Hf₂ZrCN₂ (No. 164), uniaxially strained by +3% along [0001], zero transverse strain by DFT (PBE) -> DOS within ~0.2 eV of E_F 0.269 states/eV per atom
MoP (No. 187), (0001) plane strained biaxially by -2.4%, remaining dimensions unchanged by WC -> DOS within ~0.2 eV of E_F 0.343 states/eV per atom, mean Fermi velocity ⟨v_F⟩ 6.890 10⁵ m/s, strain energy 26.15 meV per atom, average in-plane stress (tensile positive) -13.12 GPa
Fe₃Co₃Ni₄ (No. 99), uniaxial strain ∥ [001]: +1% by DFT (PBE) -> DOS within ~0.2 eV of E_F 0.821 states/eV per atom, DOS spin polarization near E_F -58.21 %, maximum atom-resolved spin moment 2.651 Bohr magnetons, strain energy 0.713 meV per atom, σ_uniaxial (tensile > 0) 1.962 GPa
TiN, with the lattice vectors of HfN by DFT (PBE) -> DOS within ~0.2 eV of E_F 0.546 states/eV per atom, mean Fermi velocity ⟨v_F⟩ 5.776 10⁵ m/s
MoAlN (No. 129), with the lattice vectors of NbAlN by BLYP -> DOS within ~0.2 eV of E_F 0.573 states/eV per atom
GdN (Fm-3m), at 12 GPa by PBEsol+U -> DOS within ~0.2 eV of E_F 0.056 states/eV per atom, DOS spin polarization near E_F 73.56 %, maximum atom-resolved spin moment 7.026 Bohr magnetons; vs experiment: GdN (Fm-3m): ordered moment = 7 μB (film, 79.4 nm, for Gd, SQUID saturation magnetisation)
SrPd2Ga2 (I4/mmm) by MS2 -> DOS within ~0.2 eV of E_F 0.518 states/eV per atom
AlW₂Mo₃ (No. 6) by r2SCAN meta-GGA -> DOS within ~0.2 eV of E_F 0.504 states/eV per atom
IrNiGe₂ (No. 31), biaxially strained by +2% in the (001) plane by DFT (PBEsol) -> DOS within ~0.2 eV of E_F 0.222 states/eV per atom, strain energy 9.366 meV per atom, average in-plane stress (tensile positive) 5.107 GPa
TaMoS3Se (P3m1), -0.5% biaxial strain in the (0001) plane by optB88-vdW -> DOS within ~0.2 eV of E_F 0.437 states/eV per atom
NbTaRuCo5 (Pmm2), at 5 GPa by r2SCAN meta-GGA -> DOS within ~0.2 eV of E_F 0.778 states/eV per atom
MnFe₃Ni₄ (No. 10), biaxially strained by -0.75% in the (001) plane by DFT (PBEsol) -> DOS within ~0.2 eV of E_F 0.947 states/eV per atom, DOS spin polarization near E_F 16.44 %, maximum atom-resolved spin moment 2.478 Bohr magnetons, strain energy 1.780 meV per atom, average in-plane stress (tensile positive) -3.279 GPa
TmCo₃Ag₂ (No. 191) by DFT (PBEsol) -> DOS within ~0.2 eV of E_F 2.462 states/eV per atom, DOS spin polarization near E_F -24.45 %, maximum atom-resolved spin moment 1.565 Bohr magnetons
α-Pt₂Si, (110) plane strained biaxially by +3.6%, remaining dimensions unchanged by vdW-DF -> DOS within ~0.2 eV of E_F 0.289 states/eV per atom, mean Fermi velocity ⟨v_F⟩ 9.651 10⁵ m/s, strain energy 52.19 meV per atom, average in-plane stress (tensile positive) 12.50 GPa
GaNbP2I2 (P2/m) by DFT-LDA -> DOS within ~0.2 eV of E_F 0.545 states/eV per atom
TaWS4, sheet, +1.5% uniaxial strain in its plane, at right angles to a shortest lattice vector, other dimensions held by DFT (PBEsol) -> DOS within ~0.2 eV of E_F 0.397 states/eV per atom, strain energy 2.737 meV per atom, uniaxial stress as force per unit width (positive for tension) 1.962 N/m
AuAgZn₆ (No. 166), at 2.5 GPa by DFT (PBE) -> DOS within ~0.2 eV of E_F 0.208 states/eV per atom
AuPdSn₂ (No. 164) by DFT (PBE) -> DOS within ~0.2 eV of E_F 0.368 states/eV per atom, mean Fermi velocity ⟨v_F⟩ 9.480 10⁵ m/s
Bi₂PbSnO₆ (No. 123) by r2SCAN meta-GGA (remark: doubtful) -> DOS within ~0.2 eV of E_F 0.319 states/eV per atom
AuNi₂Sn (No. 40), with the lattice vectors of AuCu₂Sn by DFT (PBE) -> DOS within ~0.2 eV of E_F 0.748 states/eV per atom
InAlO3 (Pm-3m) by r2SCAN+rVV10 -> DOS within ~0.2 eV of E_F 0.160 states/eV per atom, Voigt–Reuss–Hill shear modulus 106.2 GPa, VRH-averaged elastic modulus E 272.6 GPa, elastic stiffness c11 334.9 GPa, elastic stiffness c12 147.9 GPa, elastic stiffness c44 115.6 GPa
PtPb (P63/mmc), on the lattice of PtSn by SCAN -> DOS within ~0.2 eV of E_F 0.420 states/eV per atom, mean Fermi velocity ⟨v_F⟩ 8.965 10⁵ m/s
HfTiMo₂CN₃ (No. 156), uniaxial strain ∥ [1-100]: +2.4% by DFT (PBE) -> DOS within ~0.2 eV of E_F 0.669 states/eV per atom, strain energy 5.801 meV per atom, σ_uniaxial (tensile > 0) 7.803 GPa
Se (No. 221) by PBE+D3(BJ) -> DOS within ~0.2 eV of E_F 0.480 states/eV per atom, mean Fermi velocity ⟨v_F⟩ 16.32 10⁵ m/s
CaNi2As2 (I4/mmm) by DFT (PBE) -> DOS within ~0.2 eV of E_F 0.524 states/eV per atom
Nb₂VRe (No. 10) by revPBE -> DOS within ~0.2 eV of E_F 0.758 states/eV per atom, mean Fermi velocity ⟨v_F⟩ 5.036 10⁵ m/s
Ni₄GeSi₃ (No. 146), (0001) plane strained biaxially by +2.4%, remaining dimensions unchanged by rVV10 -> DOS within ~0.2 eV of E_F 0.381 states/eV per atom
VPtSSe₃ (No. 156), biaxially strained by +0.8% in the (0001) plane by PBE+D3(BJ) -> DOS within ~0.2 eV of E_F 0.396 states/eV per atom, DOS spin polarization near E_F 75.90 %, maximum atom-resolved spin moment 1.302 Bohr magnetons, strain energy 1.046 meV per atom, average in-plane stress (tensile positive) 1.176 GPa
MgCu3O4 (P4mm), on the lattice of MgSn3O4 by DFT-LDA -> DOS within ~0.2 eV of E_F 0.333 states/eV per atom
Si₅C₃Ge₂ (No. 119), biaxially strained by -1.5% in the (001) plane by r2SCAN meta-GGA -> DOS within ~0.2 eV of E_F 0.182 states/eV per atom, strain energy 4.719 meV per atom, average in-plane stress (tensile positive) -3.292 GPa
Heusler YAu₂In (No. 225) by DFT (PBE) -> DOS within ~0.2 eV of E_F 0.426 states/eV per atom, mean Fermi velocity ⟨v_F⟩ 8.307 10⁵ m/s, direction-averaged Drude plasma frequency 6.157 eV, direction-averaged ρλ 11.86 10⁻¹⁶ Ω m²
RbHgCl₃ (No. 221), with the lattice vectors of KHgCl₃ by r2SCAN meta-GGA -> DOS within ~0.2 eV of E_F 0.036 states/eV per atom